Tb2MgPd2 (P4/mbm): theory against experiment

Volume: experiment: 22.13 Å³/atom (diffraction) | calculated: DFT (r2SCAN) 22.2 Å³/atom; BEEF-vdW 22.98 Å³/atom